{"formula": "Lu2C3N6", "sg": "R-3c", "xc": "r2SCAN", "remark": "without LO-TO splitting", "highest optical phonon frequency at Γ [cm^-1]": 2275, "measured": "highest zone-centre phonon 2080 cm⁻¹ (infrared)"}
{"formula": "FePdCu2", "sg": "P4mm, tetragonal", "case": "+2% strain along [100], no Poisson relaxation", "xc": "EAM (force field)", "remark": "without LO-TO splitting", "highest optical phonon frequency at Γ [cm^-1]": 251}
{"formula": "In2S2BrI", "sg": "Cm, monoclinic", "xc": "rVV10", "remark": "without LO-TO splitting", "highest optical phonon frequency at Γ [cm^-1]": 288}
{"formula": "GeSbTe3", "sg": "R3m, rhombohedral", "xc": "rVV10", "remark": "without LO-TO splitting", "highest optical phonon frequency at Γ [cm^-1]": 171}